Computed values

1. KLaTi2O6 in Pmm2: MACE-MPA-0 (machine-learned potential) volume 12 Å³ per atom
2. TiSi3O8 in Cmmm: r²SCAN theoretical smallest direct gap 2.224 eV
3. Na2PdC2 in P-3m1, +2.4% equibiaxial strain in (0001): GGA-PBEsol (remark: without LO-TO splitting) top optical phonon 1841 cm⁻¹ [measured: unstrained Na2PdC2 (P-3m1): highest zone-centre phonon = 1862 cm⁻¹ (powder, Raman)]
4. Hf3Nb2O10 in I4/mmm, +1.2% biaxial strain in the (001) plane: GGA-PBEsol (remark: doubtful: the average over energy may be far from the value at the Fermi level itself, and can even change the other way) density of states within about 0.4 eV of the Fermi level 0.521 states/eV per atom
5. silicon in C2/m, +1.6% equibiaxial strain in (001): GGA-PBEsol lattice constant a 14.04 Å, lattice constant b 3.908 Å, lattice constant c 6.268 Å, density 2.185 g/cm³, mean distance to the nearest neighbour 2.347 Å, shortest distance from Si to its first shell of neighbours 2.317 Å [measured: unstrained Si (diamond type, Fd-3m): density = 2.33 g/cm³]
6. IrRh2Al3 in C2/m, -3.6% biaxial strain in the (001) plane: PET-OMat-S (machine-learned potential) energy relative to the unstrained cell 47.31 meV/atom, mean in-plane stress, positive in tension -16.93 GPa
7. HgZnSSe in P3m1, +1.6% equibiaxial strain in (0001): r²SCAN (remark: without LO-TO splitting) top optical phonon 308 cm⁻¹
8. BiSbSeTe2 in C2/m, C2/m order with 67% unlike pairs: PET-OMat-S+D3(BJ) (machine-learned potential) energy of formation -0.3 eV per atom
9. aluminum antimonide: GW (G0W0@PBE) theoretical band gap 1.7 eV [measured: band gap = 1.6 eV (300 K)]
10. RuRhCo2 in Cmmm, -0.8% biaxial strain in the (001) plane: r2SCAN+rVV10 (remark: doubtful) volume 13 Å³ per atom
11. KScZr2O6 in P4/mmm: GGA-PBEsol (remark: doubtful) hole mass (harmonic mean over directions) 1.229 m_e
12. Cu3Au-type VPt3: GGA-PBE (remark: doubtful) mean Fermi velocity 2.529 10⁵ m/s